Simulation summary

[vdW-DF2] tetragonal AlNaSiTe4 in #82: hole effective mass mh* harmonically averaged over directions = 0.662 m₀
[DFT (PBEsol)] rhombohedral HfGaAlMgO6 in #146: formation enthalpy = -2.9 eV/atom
[PET-OMAD-S (machine-learned potential)] rhombohedral GaCu2PdSc4 in #166, +1% biaxial strain parallel to (11-20): average volume per atom = 17 Å³/atom
[MACE-MPA-0 (machine-learned potential)] orthorhombic RhAgGeS4 in #74: average volume per atom = 19 Å³/atom
[TM] Li3SbO4 in I4/mmm: hole effective mass mh* harmonically averaged over directions = 1.238 m₀
[r2SCAN+rVV10] tetragonal MoLi2Te4 in #121, pressurized to 1 GPa: average volume per atom = 31 Å³/atom
[r2SCAN+D3(BJ)] orthorhombic CFN in #44 (remark: doubtful): length of lattice vector b = 4.315 Å
[DFT (PBEsol)] Cu3BiTe4 in I-42m: formation enthalpy = 0.0 eV/atom
[r2SCAN meta-GGA] orthorhombic Al2Ag2Co in #44: electronic DOS in a window of about ±0.2 eV centered on the Fermi energy = 0.396 states/eV per atom
[EV93] monoclinic MoF5 in #12: magnetic moment per atom = 0.2 μ_B/atom
[r2SCAN meta-GGA] rhombohedral In7P2As4Sb in #160, pressurized to 4 GPa: average volume per atom = 27 Å³/atom
[PET-OMat-S (machine-learned potential)] ScRuIn5 in P4/mmm: shear modulus (VRH average) = 30.33 GPa, polycrystalline Young's modulus (Hill) = 80.03 GPa, C11 = 121.4 GPa, C12 = 46.48 GPa, C13 = 56.58 GPa, C33 = 103.2 GPa
[r2SCAN+rVV10] Hf2O in P-3m1: average volume per atom = 15 Å³/atom
[DFT (PBEsol)] TiFe4In in F-43m (remark: doubtful): a-axis length = 6.743 Å, crystallographic density Dx = 8.366 g/cm3, mean nearest-neighbour distance = 2.520 Å, shortest In–neighbor distance in the first coordination shell = 2.795 Å, first-shell In bond distance (max.) = 2.920 Å
[HSE06 hybrid DFT] monoclinic SnIrTe4 in #10, P2/m ordering, 67% unlike pairs (remark: doubtful: it includes the strain energy of another functional's geometry): energy per atom referenced to the C2/m atomic arrangement = -13.42 meV/atom
[DFT (PBEsol)] tetragonal In8P2As4BiSb in #121: average volume per atom = 29 Å³/atom
[mBJ] Ge2N2O in Cmc21, +2% uniaxial strain along [010]: conduction-band effective mass = 0.38 m₀
[PET-OMat-S+D3(BJ) (machine-learned potential)] cubic Kr in #225, pressurized to 4 GPa: average volume per atom = 35 Å³/atom
[r2SCAN meta-GGA] rhombohedral Al12NiCu in #148, uniaxial strain ε = -1% along [11-20]: average volume per atom = 15 Å³/atom
[r2SCAN meta-GGA] cubic PdMnFe2 in #225: magnetic moment per atom = 2.5 μ_B/atom
[BEEF-vdW] trigonal Zn6IrEuBa in #156, in the BaCaIrZn6 lattice: magnetic moment per atom = 0.8 μ_B/atom
[PET-OMAD-S+D3(BJ) (machine-learned potential)] wurtzite ZnTe in #186: average volume per atom = 27 Å³/atom; vs lab value: volume = 27.59 Å³/atom (diffraction)
[optB88-vdW] VTiTaGe3 in Imm2: theoretical VBM–CBM gap = 0.0 eV
[r2SCAN meta-GGA] orthorhombic Al6Au6Ti in #71: average volume per atom = 17 Å³/atom